Computed values

(110)-oriented ZB indium phosphide surface, 6.3 Å film / r²SCAN / E_vac − E_CBM 4.48 eV [measured: electron affinity 4.4 eV ((110) face, derived from the photoelectric threshold)]
(010)-oriented In5NP3As surface [Imm2], 4.1 Å film / PET-OMat-S (machine-learned potential) / surface energy γ 0.44 J m⁻²
chromium(III) oxychloride, neutral oxygen vacancy (V(O)) in a sheet, 24-atom cell / DFT-LDA / E_vac − E_VBM 5.51 eV
Mg3Zn3S5Se [P3m1], phosphorus incorporated on the sulfur sublattice (P(S)) (site 4 of 5), 5% P / GGA-PBE / a-axis lattice constant 3.969 Å / lattice constant c 19.58 Å / ⟨d⟩ from the doped site to its 4 NNs 2.454 Å / change in average atomic volume 0.375 %
Sn4Ge3 [C2/m] / GGA-PBEsol / a-axis lattice constant 13.11 Å / b-axis lattice constant 4.214 Å / lattice constant c 6.807 Å / volumetric mass density 6.841 g/cm³ / average nearest-neighbour interatomic distance 2.878 Å / cell angle beta (conventional cell) 116.5 °
Pb8SnSiGe2 [I4/mmm] / SevenNet-l3i5 (machine-learned potential) / highest Γ-point phonon frequency of the simulation cell 170.0 cm⁻¹ / Pb4SiGe–Pb4SnGe mixing energy (P4/mmm endmembers as reference) -5.747 meV/atom
WTe2, Nb substituting for W in a sheet, 1 in 12 / DFT-LDA (remark: doubtful: it includes the strain energy of another functional's geometry) / energy of substitution -1.01 eV
Ba3SrF4Cl4 [I4mm] / r2SCAN+rVV10 / calculated band-gap energy 5.96 eV
magnesium ferrite [Fd-3m] / GGA-PBEsol (remark: not the ground state; doubtful) / magnetic moment per atom 1.34 μB/atom [measured: saturation moment per atom 0.157 μB (spinel, extrapolated to 0 K)]
SrCaSi [Pnma], (001) surface, 13.5 Å film / GGA-PBE / E_vac − E_VBM 1.59 eV
L10 CuNi [P4/mmm] / GGA-PBE / cell volume per atom 11.4 Å^3/atom
Mn3Al intermetallic [Fm-3m] / GGA-PBE (remark: not the ground state; doubtful: the run may have ended in a false, metastable or unconverged electronic or spin state) / magnetic moment per atom 0.71 μB/atom
TaNbCN [Pm], oxygen incorporated on the carbon sublattice (O(C)) (next to 2 Nb and 4 Ta), 25% O / GGA-PBEsol / mean density of states in a window of roughly ±0.4 eV centred on EF 0.347 states/eV per atom
Cs2HgGeCl6 [Amm2], neutral chlorine vacancy (V(Cl)) (next to 1 Ge and 1 Hg), 30-atom cell, from the pure elements / r²SCAN (remark: doubtful: it includes the strain energy of another functional's geometry) / energy of formation 1.92 eV
SnSiC2 [R3m] / GLLB-SC / hole eff. mass (directional harmonic avg.) 0.406 m_0
(10-10)-oriented 211 MAX phase vanadium aluminum carbide surface, 12.6 Å film / DFT-LDA / mean density of states in a window of roughly ±0.2 eV centred on EF 0.765 states/eV per atom